cubic PdNa2H6 (space group Fm-3m, no. 225) (+1% uniaxial strain along [001]) was studied in r2SCAN, where its mean atomic volume equals 11 Å³/atom.
MgHgZn2S4 (space group P-4m2) was studied in PBEsol, where its electron band mass equals 0.16 m_e.
C54 TiSi2 (space group Fddd) (-3.6% biaxial strain in the (001) plane) was studied in MACE-MPA-0 (machine-learned potential) (remark: without LO-TO splitting), where its highest-frequency Γ mode without LO–TO splitting equals 431 cm⁻¹.
Within r2SCAN, wolframite-type scandium niobate (+1% biaxial strain in the (001) plane) is found to have a unit cell dimension a of 4.870 Å, a lattice parameter b of 5.745 Å, a lattice constant c of 5.049 Å, a mass density of 4.747 g/cm³, a mean nearest-neighbor separation of 1.945 Å and a minimum distance from Sc to its nearest neighbors of 2.069 Å.
CaLaAu2As2 (space group P-3m1) was studied in LDA, where its electronic DOS in a window of about ±0.2 eV centered on the Fermi energy equals 0.406 states/eV per atom.
trigonal PtBaSeO6 (space group P312, no. 149) (on the lattice of BaPtTeO6) was studied in GW (G0W0@HSE06), where its calculated minimum vertical band gap equals 4.161 eV.
ilmenite nickel(II) titanate was studied in r2SCAN+rVV10 (remark: not the ground state), where its net magnetization equals 0.4 Bohr magnetons per atom. When it is measured, the saturation moment per atom is 0.446 μB (in a saturating field, 1.5 K, pulsed-field magnetisation).
Within PBEsol, cubic BiAuLaNa (space group F-43m, no. 216) is found to have a lowest ω_opt(Γ) (< 0 if imaginary) of 47.82 cm⁻¹.
hexagonal PtTiSi (space group P-62m, no. 189) was studied in AM05, where its energy relative to the F-43m phase equals -72.62 meV per atom.
Within r2SCAN+D3(BJ), trigonal Pt2TaS3Se3 (space group P3m1, no. 156) (-2.4% uniaxial strain along [1-100], other dimensions held) is found to have a lowest ω_opt(Γ) (< 0 if imaginary) of 22.24 cm⁻¹.
tetragonal MoSiSb (space group I4mm, no. 107) was studied in r2SCAN, where its enthalpy of formation equals 0.1 eV/atom.
cubic Cd3GeN (space group Pm-3m, no. 221) was studied in WC, where its mean atomic volume equals 19 Å³/atom.
Ca4Pd (space group Pm-3m) was studied in r2SCAN, where its mean atomic volume equals 37 Å³/atom.
cubic AlAgSr2 (space group Fm-3m, no. 225) was studied in PBEsol, where its Debye temperature from elastic constants equals 200.4 K.
tetragonal TaTi2Sb (space group P4/mmm, no. 123) was studied in PBEsol, where its Debye temperature from elastic constants equals 372.7 K.
Within r2SCAN, orthorhombic ordered Sn0.4Si0.1Ge0.5 (space group Imm2, no. 44) (-2% biaxial strain in the (010) plane) is found to have an electronic DOS in a window of about ±0.2 eV centered on the Fermi energy of 0.060 states/eV per atom, a strain energy Es of 8.297 meV per atom and an average in-plane stress (σxx + σyy)/2 (tensile > 0) of -2.442 GPa.